PET-OMat-S (machine-learned potential) predicts that BeCN2 in I-4m2 (remark: without LO-TO splitting) has a highest Γ-point phonon frequency of 2134 cm^-1.
r2SCAN gives CuCNS in P63mc a cell volume per atom of 17.0 Å³ per atom. When CuCNS (Pbca) is measured, the volume is 16.53 Å³/atom (diffraction).
LDA predicts that Rb2Cu2TeSe in Amm2 has a directional harmonic mean hole mass ⟨1/m_h*⟩⁻¹ of 0.448 m_0.
PBEsol predicts that PdSnS2 in R-3m has a calculated band gap of 0.00 eV.
HISS+SOC predicts that Nb2Pt in I4/mcm (+1.6% (001) biaxial strain) has a density of states within about 0.2 eV of the Fermi energy of 0.548 states/eV per atom, a strain energy per atom of 14.07 meV per atom and a mean in-plane normal stress in the tension-positive convention of 7.887 GPa.
HISS predicts that Cs2MnF5 in P4/mmm has a calculated band gap of 5.48 eV.
HSE06 gives Cu2MnGeS2Te2 in Fmm2 a cell volume per atom of 23.5 Å³ per atom.
r2SCAN+SOC gives Pd3In in Pm-3m a density of states within about 0.2 eV of the Fermi energy of 0.740 states/eV per atom and an average Fermi velocity of 3.704 10⁵ m/s.
PBEsol predicts that ZnTlAlSeTe3 in P1 has a Debye temperature derived from elastic moduli of 176.6 K.
MACE-MPA-0 (machine-learned potential) gives Sc2HfN3 in Immm a cell volume per atom of 11.4 Å³ per atom.
HSE06 predicts that AgCuBi in I4mm has a calculated band gap of 0.00 eV.
LDA gives BaCd2O3 in Immm (remark: doubtful) a directional harmonic mean hole mass ⟨1/m_h*⟩⁻¹ of 0.796 m_0.
PET-OMat-S (machine-learned potential) gives Na3AuSe2 in R-3c a modulus of rigidity (Hill average) of 11.37 GPa, a Hill Young's modulus E_H of 29.33 GPa, an elastic stiffness coefficient c11 of 34.20 GPa, an elastic stiffness coefficient c12 of 14.68 GPa, an elastic stiffness coefficient c13 of 13.38 GPa and an elastic stiffness coefficient c33 of 64.63 GPa.
r2SCAN predicts that Ti2BN in Cmcm has a density of states within about 0.2 eV of the Fermi energy of 0.353 states/eV per atom.
HSE06 gives ScAlTa2O8 in P2/m a formation energy of -3.16 eV per atom.
PBEsol predicts that PbHgS2 in Pmn21 (under an applied pressure of 1 GPa) (remark: without LO-TO splitting) has a highest Γ-point phonon frequency of 263 cm^-1.
HSE12s predicts that MgAl8 in I4/mmm (remark: doubtful) has a density of states within about 0.2 eV of the Fermi energy of 0.322 states/eV per atom.
LDA gives NaGaSiO4 in I-4 a cell volume per atom of 12.8 Å³ per atom.
PBEsol gives Si7C in Amm2 a cell volume per atom of 17.3 Å³ per atom.
PBEsol predicts that Ti2Se in P63/mmc (ε_biax = -3.6% in the (0001) plane, all other strains zero) (remark: without LO-TO splitting) has a highest Γ-point phonon frequency of 358 cm^-1.
LC-ωPBE predicts that B3N2P in C222 (under an applied pressure of 6 GPa) has a calculated band gap of 7.47 eV.
PBEsol gives ordered Ga0.8Al0.2P0.8Sb0.2 in Imm2 (-2% (001) biaxial strain) a calculated E_g (direct) of 0.611 eV.
PET-OMat-S (machine-learned potential) predicts that NbTi3Si4 in Pmm2 (remark: without LO-TO splitting) has a highest Γ-point phonon frequency of 406 cm^-1.
PET-MAD-S 1.6+D3(BJ) (machine-learned potential) gives hexagonal La2O3 in P-3m1 (+0.75% uniaxial strain along [1-100]) a strain energy per atom of 0.216 meV per atom and a uniaxial stress σ (positive in tension) of 0.545 GPa.